Computed values

crystal & space group & case & functional & remark & highest Γ-point phonon frequency [cm^-1] & expt. \\
\hline
AuCu3OS & R3m & - & PBE+U+D3 & doubtful: it relaxed to a cell whose proportions differ from the given one's by over 8%; without LO-TO splitting & 596 & - \\
tetrataenite (FeNi) & - & - & CHGNet 0.3.0 (machine-learned potential) & without LO-TO splitting & 155 & - \\
Ti$_{3}$CaBa$_{2}$O$_{9}$ & Cmmm & - & rigid-ion Morse (force field) & without LO-TO splitting & 734 & - \\
Al$_{2}$Ga$_{5}$SbAs$_{6}$ & R3m & - & GFN1-xTB (tight binding) & without LO-TO splitting & 381 & - \\
VS$_{2}$ & P$\bar{3}$m1 & - & vdW-DF-cx & without LO-TO splitting & 438 & highest zone-centre phonon 390 cm⁻¹ (powder, 5 K, far-infrared absorption in a CsI pellet) \\
PbHfO2S & P4/mmm & at 12 GPa & DFT-PBE & without LO-TO splitting & 557 & - \\
T-TaYO$_{4}$ & - & - & DFT-PBEsol & without LO-TO splitting & 800 & TaYO4 (C2/c): highest zone-centre phonon 825 cm⁻¹ (powder, Raman at room temperature) \\
hcp Hf & P6$_{3}$/mmc & +1.5% biaxial (10$\bar{1}$0) strain at constant perpendicular cell length & PET-OMAD-S (machine-learned potential) & without LO-TO splitting & 102 & - \\
ordered Si$_{0.3}$Ge$_{0.7}$ & R3m & - & PET-OMAD-S (machine-learned potential) & without LO-TO splitting & 391 & - \\
HgBaF$_{2}$Cl$_{2}$ & R$\bar{3}$m & - & PET-MAD-S 1.6+D3(BJ) (machine-learned potential) & without LO-TO splitting & 335 & - \\
Ni$_{2}$PtCo & P2/m & - & MACE-MPA-0 (machine-learned potential) & without LO-TO splitting & 260 & - \\
MoTiSe$_{2}$ & P$\bar{3}$m1 & - & PET-OMat-S (machine-learned potential) & without LO-TO splitting & 239 & - \\
ordered Mg$_{0.25}$Zn$_{0.75}$O & Amm2 & -1.2% [010] uniaxial strain & DFT-PBEsol & without LO-TO splitting & 548 & - \\
ScYN$_{2}$ & P4/mmm & -1% [110] uniaxial strain & SevenNet-0 (machine-learned potential) & without LO-TO splitting & 495 & - \\
BiSb & R3m & (11$\bar{2}$0) biaxial strain, ε = +1.5% & PET-OMat-S (machine-learned potential) & without LO-TO splitting & 124 & - \\
ordered Zr$_{0.5}$Ti$_{0.5}$N & P4/mmm & at a pressure of 1.5 GPa & DFT-PBE & without LO-TO splitting & 555 & - \\